First-principles data

crystal; space group; case; functional; remark; result; measured
Al3In5N4P4; P3m1; ε_biax = +2% in the (0001) plane; PET-OMAD-S+D3(BJ) (machine-learned potential); -; atomic volume 18.2 Å3/atom; -
matlockite-type BaFBr; P4/nmm; uniaxial strain ε = -1.2% along [110]; PBE; -; atomic volume 26.0 Å3/atom; unstrained BaFBr (P4/nmm): volume = 25.20 Å³/atom (diffraction)
Ga2NP; P3m1; +3% biaxial strain in the (0001) plane, other dimensions held; SevenNet-l3i5 (machine-learned potential); -; "E(ε) − E(0) 17.56 meV per atom; average in-plane normal stress (+ tensile, − compressive) 5.658 GPa"; -
Ga3In2Hf3; P-6m2; -; PW91; -; average DOS within approximately ±0.2 eV of the Fermi level 0.582 states/eV per atom; -
pyrophanite (MnTiO3); R-3; -4.5% biaxial strain in the (0001) plane, other dimensions held; PBEsol; -; "mean NN distance 1.881 angstrom; shortest Ti–neighbor distance in the first coordination shell 1.859 angstrom; maximum distance from Ti to its first-shell neighbors 2.033 angstrom"; -
AuTe2I; Pmma; -; PBE; -; atomic volume 32.4 Å3/atom; volume = 30.24 Å³/atom (diffraction)
ZnSiO3; C2/m; (010) biaxial strain, ε∥ = -2.4%, ε⊥ = 0; PBE; -; "mean NN distance 1.761 angstrom; shortest Zn–neighbor distance in the first coordination shell 1.896 angstrom; maximum distance from Zn to its first-shell neighbors 1.974 angstrom"; -
WNbSe2Te2; P3m1; ε_biax = +3% in the (0001) plane; rev-vdW-DF2; -; "unit-cell edge length a 3.588 angstrom; cell parameter along the c axis 13.34 angstrom; calculated density 7.706 g/cc; mean NN distance 2.664 angstrom; shortest W–neighbor distance in the first coordination shell 2.597 angstrom; maximum distance from W to its first-shell neighbors 2.757 angstrom"; -
ordered CdS0.875Se0.125; P3m1; -; PBE; doubtful: it includes the strain energy of another functional's geometry; E_f -0.61 eV/atom; -
Au2Rb2I5Cl; Cm; ε_biax = -2% in the (100) plane; PET-OMat-S (machine-learned potential); -; "E(ε) − E(0) 2.537 meV per atom; average in-plane normal stress (+ tensile, − compressive) -0.522 GPa"; -
InBiSe; P3m1; +0.8% biaxial strain in the (0001) plane; PBE+D3(BJ); -; atomic volume 27.7 Å3/atom; -
NbGaSr2O6; P4/mmm; strained +2.4% in shear between [100] and [001]; PET-OMat-S (machine-learned potential); -; "E(ε) − E(0) 1.964 meV per atom; σ_shear 2.016 GPa"; -
MgI2; R-3m; ε_biax = -1.5% in the (0001) plane; r2SCAN+rVV10; -; atomic volume 33.7 Å3/atom; unstrained MgI2 (P-3m1): volume = 34.18 Å³/atom (150 K, diffraction)
wurtzite BN; -; ε_biax = -2% in the (10-10) plane; PBE; -; atomic volume 5.8 Å3/atom; unstrained BN (F-43m): volume = 5.91 Å³/atom (diffraction)
SnPbTe2; P4/mmm; under uniaxial strain of +2.4% in the [001] direction, other dimensions fixed; vdW-DF-cx; -; "E(ε) − E(0) 6.753 meV per atom; σ_uniaxial (tensile > 0) 2.614 GPa"; -
CdAg2Li; Fm-3m; -; r2SCAN; without LO-TO splitting; maximum zone-center phonon frequency (no LO-TO splitting) 299 1/cm; -